DFT results

compound & symmetry & case & method & remark & result & experimental value \\
\hline
MoN & P63/mmc & +0.75% uniaxial strain along [0001] & hybrid DFT (HSE06) & - & V/N 9.8 Å³/atom & unstrained MoN (P63mc): volume = 10.01 Å³/atom (diffraction) \\
La4Ga2N & I4/mmm & - & DFT (LDA) & - & V/N 26.6 Å³/atom & - \\
MgHg3SeTe3 & R3m & - & HISS & - & V/N 32.8 Å³/atom & - \\
PtZnGe4N4 & P42/mcm & - & DFT (r2SCAN) & without LO-TO splitting & highest-frequency Γ mode without LO–TO splitting 1152 cm^-1 & - \\
FeSi & Pm-3m & +3% biaxial strain in the (001) plane, other dimensions held & PET-MAD-S 1.6 (machine-learned potential) & without LO-TO splitting & highest-frequency Γ mode without LO–TO splitting 297 cm^-1 & unstrained FeSi (cubic, P213): highest zone-centre phonon = 466 cm⁻¹ (single crystal, 20 K, infrared reflectivity with Kramers-Kronig analysis) \\
BaAuInGa2 & Imm2 & - & MACE-MPA-0 (machine-learned potential) & - & bulk modulus K 45 GPa & - \\
gallium sesquiselenide & Imm2 & with the lattice vectors of Ga2S3 & PBE0 & - & calculated band gap Eg 2.51 eV & unstrained Ga2Se3 (phase not stated): band gap = 2.0 eV \\
YZr2Cu & P4mm & - & MACE-MPA-0 (machine-learned potential) & - & lowest optical phonon frequency at Γ (imaginary shown as negative) 83.57 cm^-1 & - \\
BaCaZn2Sn2 & P-3m1 & - & DFT (PBEsol) & doubtful: it relaxed to a cell whose proportions differ from the given one's by over 8% & C33 44.10 GPa; C44 33.75 GPa; Voigt-Reuss-Hill Poisson ratio ν_VRH 0.215; polycrystalline longitudinal elastic wave velocity vl 3.814 km/s; vt (polycrystal) 2.298 km/s; Debye temperature from elastic constants 254.4 K & - \\
Hf2TaSi6 & C222 & - & rSCAN & - & V/N 15.5 Å³/atom & - \\
Mg3RhGa2 & Immm & +2% uniaxial strain parallel to [100] & hybrid DFT (HSE06) & doubtful: it relaxed to a cell whose proportions differ from the given one's by over 8% & lowest optical phonon frequency at Γ (imaginary shown as negative) 73.36 cm^-1 & - \\
CsRbCa2Bi2 & P4mm & - & DFT (PBEsol) & - & C33 26.51 GPa; C44 5.90 GPa; Voigt-Reuss-Hill Poisson ratio ν_VRH 0.278; polycrystalline longitudinal elastic wave velocity vl 2.507 km/s; vt (polycrystal) 1.390 km/s; Debye temperature from elastic constants 131.8 K & - \\
RbCa2Cl5 & Immm & at 6 GPa & SCAN+rVV10 & - & V/N 23.0 Å³/atom & - \\
TaTiC & P31m & - & DFT (PBEsol) & - & V/N 13.1 Å³/atom & - \\
NbRu4Mo & P-6m2 & - & HISS & - & average DOS within approximately ±0.2 eV of the Fermi level 0.229 states/eV per atom & - \\
Pt2Cu5Ni & I4/mmm & -1% isotropic strain within the (100) plane & PET-OMAD-S (machine-learned potential) & without LO-TO splitting & highest-frequency Γ mode without LO–TO splitting 266 cm^-1 & - \\
MgCdZnS3 & P1 & - & DFT (r2SCAN) & - & bulk modulus K 65 GPa & - \\
FeRh2In & P4/mmm & -3% uniaxial strain along [100] & DFT (r2SCAN) & - & lowest optical phonon frequency at Γ (imaginary shown as negative) 133.1 cm^-1 & - \\
LuY3Ag2 & P4/mmm & - & DFT (r2SCAN) & - & phonon-limited in-plane resistivity ρab at 300 K 33.11 μΩ·cm; c-axis resistivity due to electron-phonon scattering at 300 K 138.5 μΩ·cm; electron-phonon mass enhancement parameter λ 0.449; 300 K electron mean free path 3.651 nm & - \\
FrCs5H2F4 & C2/m & - & DFT (PBEsol) & - & bulk modulus K 19 GPa & - \\
YCuMg5 & P4/mmm & - & PET-OMat-S (machine-learned potential) & - & lowest optical phonon frequency at Γ (imaginary shown as negative) 104.5 cm^-1 & - \\
As2Se3 & R-3m & +3.6% biaxial strain in the (0001) plane, other dimensions held & rev-vdW-DF2 & - & energy relative to the unstrained structure 23.13 meV atom⁻¹; mean biaxial stress (tension positive) 4.182 GPa & - \\
Y2SnS & R-3m & - & HSEsol & - & calculated band gap Eg 0.00 eV & - \\
AlSb & F-43m & +1.5% biaxial strain in the (110) plane & DFT (r2SCAN) & - & energy relative to the unstrained structure 4.781 meV atom⁻¹; mean biaxial stress (tension positive) 1.708 GPa & - \\